At the DFT (PBEsol) level, Fe3Tl2B2 (Cmmm) shows a mean atomic volume of 13 Å³ per atom.

According to MACE-MPA-0 (machine-learned potential), In5P4As (R-3m) has a mean atomic volume of 22 Å³ per atom.

According to DFT (PBEsol), Fr2NiF6 (Fm-3m) has a mean atomic volume of 20 Å³ per atom.

At the HSE06 hybrid DFT level, Ir4Zn3Si (I4/mmm) shows a mean atomic volume of 13 Å³ per atom.

According to DFT (PBEsol), Ga3In2SbN3As3 (P31m) has a mean atomic volume of 19 Å³ per atom.

At the PET-OMAD-S (machine-learned potential) level, Sc5HfN6 (C2/m) (-1% uniaxial strain along [100]) shows a mean atomic volume of 11 Å³ per atom.

According to HSE06 hybrid DFT, LaIrPd (Imma) (+3% biaxial strain in the (001) plane) has a mean atomic volume of 20 Å³ per atom.

At the TM level, post-perovskite magnesium metagermanate shows a mean atomic volume of 9 Å³ per atom. In the lab, MgGeO3 (C2/c) shows a volume of 10.88 Å³/atom (293 K, diffraction).

According to TPSS, LiZrIrSi (F-43m) has a mean atomic volume of 15 Å³ per atom.

According to PET-OMat-S (machine-learned potential), WRu3CoSi5 (P4mm) (+1.2% biaxial strain parallel to (001)) has a mean atomic volume of 13 Å³ per atom.

According to MACE-MPA-0+D3(BJ) (machine-learned potential), Sn3As4 (P-43m) has a mean atomic volume of 28 Å³ per atom.

At the r2SCAN meta-GGA level, Rb2PdSSe (C2/m) (C2/m chemical order, 50% hetero-pairs) shows a mean atomic volume of 28 Å³ per atom.

At the r2SCAN meta-GGA level, zinc hydride (P4_2/mnm) shows a mean atomic volume of 8 Å³ per atom.

At the r2SCAN meta-GGA level, Sr4Li4AsPBi2 (P-6m2) shows a mean atomic volume of 26 Å³ per atom.

At the PET-OMAD-S+D3(BJ) (machine-learned potential) level, K2Li2HfSe4 (C2/m) shows a mean atomic volume of 22 Å³ per atom.

At the DFT (PBEsol) level, Mn2Fe4SiGe (P4/mmm) shows a mean atomic volume of 11 Å³ per atom.

According to r2SCAN meta-GGA, TaMoCN (P3m1) (-0.5% biaxial strain parallel to (0001)) has a mean atomic volume of 11 Å³ per atom.

At the BEEF-vdW level, Heusler ScPt2Al shows a mean atomic volume of 16 Å³ per atom.

According to r2SCAN meta-GGA, CoAuSn (I4/mmm) (at 3 GPa) has a mean atomic volume of 17 Å³ per atom.

At the r2SCAN meta-GGA level, HgCd3Zn4Te8 (R3m) shows a mean atomic volume of 32 Å³ per atom.

According to r2SCAN meta-GGA, Pu3Ge (P4mm) has a mean atomic volume of 23 Å³ per atom.

At the DFT (PBEsol) level, Y2ScInAs4 (I-4m2) shows a mean atomic volume of 23 Å³ per atom.

According to r2SCAN meta-GGA, cesium manganese bromide (P6_3/mmc) (+2% biaxial strain parallel to (0001)) (remark: not the ground state) has a mean atomic volume of 35 Å³ per atom. As measured, unstrained CsMnBr3 (P63/mmc) has a volume of 32.76 Å³/atom (diffraction).

According to rev-vdW-DF2, K2Sc2As2O (I4/mmm) has a mean atomic volume of 23 Å³ per atom.

At the r2SCAN meta-GGA level, NaCuHgSiS4 (I-4) shows a mean atomic volume of 21 Å³ per atom.

According to DFT (PBEsol), Sc2S3 (Fddd) (at 1 GPa) has a mean atomic volume of 20 Å³ per atom.

At the GFN1-xTB (tight binding) level, Ga3Al2As5 (I-4m2) (+3% [100] uniaxial strain) shows a mean atomic volume of 23 Å³ per atom.

At the PBEsol+D3 level, Cs3SO4Br (P-43m) shows a mean atomic volume of 29 Å³ per atom.

At the DFT (PBEsol) level, SrSnZnSb2 (Cmc2_1) shows a mean atomic volume of 28 Å³ per atom.

At the PET-OMat-S (machine-learned potential) level, CuO (P42/mmc) shows a mean atomic volume of 11 Å³ per atom. In the lab, CuO (C2/c) shows a volume of 9.85 Å³/atom (diffraction).

According to MACE-MPA-0 (machine-learned potential), In4Ga3AlAs8 (P-4m2) has a mean atomic volume of 27 Å³ per atom.

At the DFT (PBEsol) level, molybdenum diarsenide (C2/m) (-2% biaxial strain parallel to (010)) shows a mean atomic volume of 16 Å³ per atom. Experiment gives unstrained MoAs2 (C2) a volume of 16.77 Å³/atom (diffraction).